Simulation summary

formula  symmetry  case  method  remark  result  experimental value
KTlPb2Cl6  R3  -  DFT (LDA)  doubtful: it includes the strain energy of another functional's geometry  ΔH_f -1.39 eV per atom  -
δ-AuSn  P63/mmc  -2.4% biaxial strain in the (0001) plane  hybrid DFT (HSE06)  doubtful  E(ε) − E(0) 13.54 meV atom⁻¹  -
Ca2Au  I4/mmm  lattice parameters set to Ca2Rh values  TM  doubtful  density of electronic states g(E) within roughly 0.2 eV on either side of the Fermi level 0.731 states/eV per atom  -
ZrO2  Pca21  -  DFT (r2SCAN)  without LO-TO splitting  maximum zone-center phonon frequency (no LO-TO splitting) 724 cm-1  ZrO2 (monoclinic, P21/c): highest zone-centre phonon 757 cm⁻¹ (highest Raman-active mode, Raman spectroscopy)
VCrIr3Fe3  P-6m2  -  PBEsol+SOC  doubtful  density of electronic states g(E) within roughly 0.2 eV on either side of the Fermi level 0.953 states/eV per atom; max. atomic spin moment m_s 2.075 μ_B; largest single-atom μ_orb (magnitude) 0.111 μ_B  -
Ra2ZrTiO6  Fm-3m  -  DFT-PBEsol  doubtful  electron effective mass 0.64 m_0  -
Hf2InN  R3m  -  DFT (r2SCAN)  -  volume 16.8 Å^3/atom  -
RuCu4Al5  P4/mmm  -  MACE-MPA-0 (machine-learned potential)  -  ΔH_f -0.32 eV per atom  -
CdZn4SSe4  R3m  -  DFT (r2SCAN)  -  lowest zone-center optical phonon frequency (negative if imaginary) 30.78 cm-1  -
LiSeS7  Cm  -  vdW-DF3-opt2  -  density of electronic states g(E) within roughly 0.2 eV on either side of the Fermi level 0.258 states/eV per atom  -
TaO  R-3m  -  DFT-PBEsol  -  density of electronic states g(E) within roughly 0.2 eV on either side of the Fermi level 0.425 states/eV per atom; mean Fermi speed 7.826 10⁵ m/s  -
Ti4CuGa  I422  -  hybrid DFT (HSE06)  doubtful: it includes the strain energy of another functional's geometry  ΔH_f -0.11 eV per atom  -
Rh10SnPb  C2/m  ε_[100] = +1%, uniaxial  DFT (r2SCAN)  -  density of electronic states g(E) within roughly 0.4 eV on either side of the Fermi level 1.190 states/eV per atom; E(ε) − E(0) 1.019 meV atom⁻¹; applied uniaxial stress (σ > 0 for tension) 1.996 GPa  -
PbSi7C2Ge6  Imm2  -  TPSS  doubtful: it includes the strain energy of another functional's geometry  ΔH_f 0.40 eV per atom  -
CdPbF6  R-3  +1.5% equibiaxial strain in (0001)  DFT-PBEsol  -  lowest zone-center optical phonon frequency (negative if imaginary) 87.91 cm-1  -
CoWF6  R-3  -  DFT-PBEsol  without LO-TO splitting  maximum zone-center phonon frequency (no LO-TO splitting) 578 cm-1  -
ScZrAl  I4mm  -  PET-OMat-S (machine-learned potential)  -  ΔH_f -0.30 eV per atom  -
SrGaInS4  P4/nbm  -  r2SCAN0  -  computed band-gap energy 4.43 eV  -
zinc-blende SiGe  F-43m  -  DFT (r2SCAN)  -  volume 21.3 Å^3/atom  -
wurtzite GaN  P6_3mc  ε_[1-100] = +1.2%, uniaxial  GFN1-xTB (tight binding)  -  E(ε) − E(0) 0.850 meV atom⁻¹; applied uniaxial stress (σ > 0 for tension) 1.746 GPa  -
CoSbS4  C2/m  -  LMBJ  -  directionally averaged hole effective mass (harmonic mean) 0.776 m_0  -
Y2ScInN4  P4/mmm  -  DFT-PBEsol  -  Voigt–Reuss–Hill shear modulus 121.1 GPa; modulus of elasticity (Hill average) 295.7 GPa; single-crystal elastic constant C11 330.2 GPa; single-crystal elastic constant C12 99.91 GPa; single-crystal elastic constant C13 96.86 GPa; single-crystal elastic constant C33 342.2 GPa  -
VO2  Pnnm  lattice parameters set to MnO2 values  OFR2  -  density of electronic states g(E) within roughly 0.2 eV on either side of the Fermi level 0.457 states/eV per atom; spin polarisation near the Fermi level 99.87 %; max. atomic spin moment m_s 1.048 μ_B  -
CrRh4  I4/m  +1% uniaxial strain along [100], other dimensions held  WC  -  magnetization M 0.33 μB/atom  -
inverse perovskite Sr3NSb  -  -  rSCAN  -  computed band-gap energy 0.51 eV  optical gap 1.15 eV (at an unstated temperature, by diffuse reflectance, on a powder)
Zn6HgS6Se  R3m  -  DFT (LDA)  doubtful: it includes the strain energy of another functional's geometry  ΔH_f -0.73 eV per atom  -
LiLa2AuO2Te2  P-4m2  -  DFT (r2SCAN)  doubtful: two programs disagree under PBEsol  electron effective mass 3.03 m_0  -
SrGaAlTe4  P4/nbm  -  PET-MAD-S 1.6 (machine-learned potential)  -  ΔH_f -0.97 eV per atom  -
MoZr2N  Immm  -  rev-vdW-DF2  -  density of electronic states g(E) within roughly 0.2 eV on either side of the Fermi level 0.731 states/eV per atom; mean Fermi speed 3.046 10⁵ m/s  -
Cs2KRbSeS  I2_12_12_1  -  GAM  -  volume 46.1 Å^3/atom  -
Sr2TiO4  Pbam  -  GW (G₀W₀@PBEsol)  -  computed band-gap energy 4.50 eV  Sr2TiO4 (Ruddlesden-Popper n=1 layered perovskite, tetragonal, I4/mmm): band gap 3.33 eV (powder, UV-Vis diffuse reflectance)
SrCaW2O8  I-4  -  hybrid DFT (HSE06)  doubtful  electron effective mass 3.02 m_0  -